First-principles data

MgLi2SiS2Se2 [No. 6], Pm-ordered, unlike-pair fraction 58% by PET-MAD-S 1.6 (machine-learned potential) → incompressibility 42 GPa
BAlN2 [No. 29], +1.5% biaxial strain parallel to (001) by PET-OMAD-S (machine-learned potential) → volume 7.9 A^3/atom
rhombohedral graphite (C) [No. 166], uniaxial strain ∥ [11-20]: -0.75% by GFN1-xTB (tight binding) → volume 8.5 A^3/atom; vs experiment: unstrained C (R-3m): volume 8.74 Å³/atom (diffraction)
In5AuAlN7 [R3m] by OFR2 → DOS near E_F (about ±0.4 eV) 0.207 states/eV per atom
C17Fe5PtO16 [No. 2] by PBEsol → calculated smallest direct gap 1.793 eV
W2Si3Ge [No. 38], uniaxial strain ∥ [100]: -2.4% by PBEsol → volume 13.6 A^3/atom
Co3Au3Sn2 [Pm], +2% uniaxial strain along [010] by HSE06 → net spin moment 0.00 μ_B/atom
chalcopyrite AgInTe2 by PBEsol → volume 33.0 A^3/atom; vs experiment: volume 33.02 Å³/atom (diffraction)
scheelite-type CaWO4, +1% biaxial strain parallel to (100) by PBEsol → E_strained − E_unstrained 0.668 meV atom⁻¹, average of the two in-plane principal stresses (tension taken as positive) 1.069 GPa
MnPd3Zn4 [P4/mmm], +2% biaxial strain in the (001) plane by PBEsol → net spin moment 0.38 μ_B/atom
LiLuNiSn [No. 216] by PBEsol+SOC → directionally averaged hole effective mass (harmonic mean) 0.290 m₀
V5S6 [No. 163] by PBEsol → DOS near E_F (about ±0.4 eV) 0.656 states/eV per atom